Calculated properties

Crystal; Symmetry; System; Method; Mean atomic volume [Å^3/atom]; measured
NiCoMnMo4B7N7SeS7Cl6; P3; -; r2SCAN+rVV10; 16.0; -
tetragonal SeSi; P4_2/ncm; -; r2SCAN+rVV10; 26.6; -
tetragonal Mg3Mo; P4/nmm; -; r²SCAN; 20.8; -
orthorhombic Cl7Fe2K2; Imma; -; r2SCAN+U+rVV10; 25.4; -
rhombohedral CN2Y4; R-3m; -; r2SCAN+rVV10; 18.1; -
cubic Co3Ga5Rh8; Pm-3m; -; r²SCAN; 13.2; -
tetragonal Ba6S14Zn6Zr; I4/mcm; -; HSEsol; 23.8; -
tetragonal As4Co3Ga4MnO12Sr8; P-42m; -; PBEsol; 14.7; -
Sn2WO4; Pbcn; -; r2SCAN+rVV10; 15.1; -
monoclinic Sc2Te5V; C2/c; -; r2SCAN+rVV10; 28.5; -
monoclinic BeMgS3Zn; Cc; -; r2SCAN+rVV10; 18.4; -
monoclinic N6P3Ti; P2_1; -; r2SCAN+rVV10; 10.5; -
triclinic Rh2S5Zr; P-1; -; r2SCAN+rVV10; 18.9; -
AgCrO4; P4/n; -; r2SCAN+U; 15.2; -
FePd2ZnAs; P4/nmm; -; r²SCAN; 15.2; -
triclinic FeN6Ta3; P-1; -; r²SCAN; 12.4; -
orthorhombic Ni2O5Y2; Cmcm; -; r2SCAN+U; 11.7; -
monoclinic S2Sb; C2/m; NSP calculation; r2SCAN+rVV10; 25.7; -
PtTi2O6; P2/m; -; r²SCAN; 10.5; -
trigonal AgBi3Sn2; P-3m1; -; r2SCAN+rVV10; 31.5; -
trigonal Bi2Fe2O5; P3; -; r2SCAN+U+rVV10; 13.7; -
tetragonal O4Rb4Si; I-4; -; r²SCAN; 20.8; -
orthorhombic Ag2CuHf; Cmcm; -; r²SCAN; 16.9; -
tetragonal MoNSc2; P4mm; -; r²SCAN; 15.4; -
NiPtS2; P42/mmc; -; r2SCAN+rVV10; 17.2; -
hexagonal F2SSn; P-6m2; -; r2SCAN+rVV10; 19.6; -
monoclinic CN3P; P2_1; -; r2SCAN+rVV10; 8.5; -
monoclinic O2Si; C2/m; -; r2SCAN+rVV10; 18.1; volume 19.54 Å³/atom (240 K, diffraction)
tetragonal Ag2CuPS4; I-4; -; r²SCAN; 19.9; -
Sb3Te5; P21/m; -; r2SCAN+rVV10; 33.5; -
tetragonal CoFeLaP2; I-4m2; -; PBEsol; 15.3; -
hexagonal Cu3O6Y; P6_3mc; -; r²SCAN; 11.4; -